Compound	Symmetry	System	Theory	Remark	Result	measured
SnOS	P3m1, no. 156	using the PtOS cell parameters	rev-vdW-DF2	doubtful	electronic DOS in a window of about ±0.2 eV centered on the Fermi energy 0.016 states/eV per atom	-
CoNi	Pm-3m, no. 221	-	MACE-MPA-0 (machine-learned potential)	-	volume per atom 11.1 Å³ per atom	-
PbVNAs	P3m1, no. 156	-	rev-vdW-DF2	-	volume per atom 18.8 Å³ per atom	-
Zr3S5Se	P3m1, no. 156	-	PBE+D3(BJ)	-	reciprocal of the direction-averaged inverse hole effective mass 0.304 m₀; VRH shear modulus G 27.65 GPa; VRH Young's modulus 67.17 GPa; single-crystal elastic constant C11 133.4 GPa; single-crystal elastic constant C12 26.40 GPa	-
Li2PdAl	F-43m, no. 216	-	revPBE	-	volume per atom 14.6 Å³ per atom	volume 13.72 Å³/atom (diffraction)
ordered Sr0.5Ca0.5ZrO3	P4/mmm, no. 123	-	DFT-PBEsol	doubtful: it includes the strain energy of another functional's geometry	formation energy from the elements -3.26 eV/atom	-
Sr3TiRu2O9	Cmmm, no. 65	+0.75% axial strain in the [100] direction	DFT-PBE	-	volume per atom 12.4 Å³ per atom	-
Mg3GeO4	Cm	-	vdW-DF	-	calculated Eg (direct) 2.615 eV	-
ZnGeN2	P-6m2, no. 187	-	DFT-r2SCAN	doubtful	electronic DOS in a window of about ±0.2 eV centered on the Fermi energy 0.314 states/eV per atom	-
LiBiBr4	-	atomically thin sheet	DFT-PBE	-	average electron effective mass 0.43 m₀	-
CaMgTe2Se8	I-4, no. 82	using the CaMgW2Se8 cell parameters	DFT-PBEsol	-	⟨dNN⟩ 2.697 Å; Te-site bond length averaged over the 4 nearest neighbours 2.718 Å	-
ordered Hf0.5Zr0.5O2	P-4m2, no. 115	under uniaxial strain of +3% in the [001] direction, other dimensions fixed	PET-OMAD-S (machine-learned potential)	-	strain-induced change in total energy 8.423 meV atom⁻¹; stress along the uniaxial loading direction (positive for tension) 7.719 GPa	-
La3CrGeSi	Pnma, no. 62	-	DFT-PBE	-	formation energy from the elements -0.45 eV/atom	-
Rb4TiPtBr12	P-3m1, no. 164	-	PET-MAD-S 1.6+D3(BJ) (machine-learned potential)	-	min. optical phonon freq. at Γ (imag. as negative) 14.55 cm⁻¹	-
MoSn2	P6222, no. 180	+0.8% biaxial strain parallel to (0001)	DFT-PBEsol	-	volume per atom 19.3 Å³ per atom	-
ordered AgGa0.5Al0.5O2	P-3m1, no. 164	-	DFT-PBEsol	-	volume per atom 11.5 Å³ per atom	-
arsenopyrite FeAsS	-	-2% biaxial strain parallel to (100)	DFT (LDA)	doubtful: the k-points may have missed a band edge, or a crossing of bands	reciprocal of the direction-averaged inverse hole effective mass 0.907 m₀	-
MoSeTe	R3m	+1.2% biaxial strain in the (0001) plane	PET-OMat-S+D3(BJ) (machine-learned potential)	without LO-TO splitting	highest phonon wavenumber at q = 0 (without LO–TO splitting) 315 cm⁻¹	-
TiWS2Se2	-	sheet	DFT-PBE	-	work function 5.64 eV	-
CaCo2B2O6	I4cm, no. 108	-	DFT-r2SCAN	-	highest spin moment of any atom 2.610 μ_B	-
Co5Pd2SiGe3	P-6m2, no. 187	at 6 GPa	DFT-r2SCAN	-	electronic DOS in a window of about ±0.4 eV centered on the Fermi energy 0.505 states/eV per atom; spin polarization near the Fermi level -33.12 %; highest spin moment of any atom 1.744 μ_B	-
CdAl2HfO6	P-3m1, no. 164	+3% biaxial strain parallel to (0001)	GW (G₀W₀@PBE)	-	calculated Eg (direct) 3.317 eV	-
MnZnTe2	P-4m2, no. 115	-0.75% biaxial strain parallel to (001)	MACE-MPA-0 (machine-learned potential)	-	strain-induced change in total energy 0.518 meV atom⁻¹; average in-plane normal stress (+ tensile, − compressive) -0.357 GPa	-
CaSn	Cmcm, no. 63	+1% axial strain in the [001] direction	DFT-PBE	-	longest Ca–X distance (X = first-shell neighbor) 3.807 Å; average transverse strain -0.247 %	-
ordered Sn0.375Ge0.625S0.375Se0.625	-	atomically thin sheet	r²SCAN+rVV10	-	reciprocal of the direction-averaged inverse hole effective mass 0.343 m₀	-
ZrNb5CN5	P4mm, no. 99	-1.6% axial strain in the [001] direction	DFT-PBEsol	-	average transverse strain 0.263 %	-
trigonal LiNbO3	-	+2.4% biaxial strain parallel to (11-20)	GW (G₀W₀@PBE)	-	calculated VBM–CBM gap 4.99 eV	unstrained LiNbO3 (trigonal, R3c): band gap 4.0 eV
ordered In0.25Al0.75P	Pm, no. 6	at 0.5 GPa	HSE06@PBE	-	calculated Eg (direct) 2.472 eV	-
CdAlS2F	P4/mmm, no. 123	-	DFT-r2SCAN	-	electronic DOS in a window of about ±0.2 eV centered on the Fermi energy 0.112 states/eV per atom	-
InAlO3	P63/mmc, no. 194	-	HSE06@PBE	-	calculated VBM–CBM gap 3.75 eV	-
Co2FeAl	Fm-3m	-	DFT-PBE	-	highest spin moment of any atom 2.740 μ_B; polycrystalline Poisson's ratio ν (Hill average) 0.273; longitudinal wave velocity of the polycrystalline aggregate 6.701 km s⁻¹; polycrystalline shear wave velocity 3.744 km s⁻¹; θD from elastic constants 548.9 K	CoFe0.5Al0.5 (Pm-3m): ordered moment 2.68 μB (film, 10 nm, for Fe, 300 K, XMCD sum rules)
IrRhCo8	P3m1, no. 156	-	DFT-PBE	-	volume per atom 11.8 Å³ per atom	-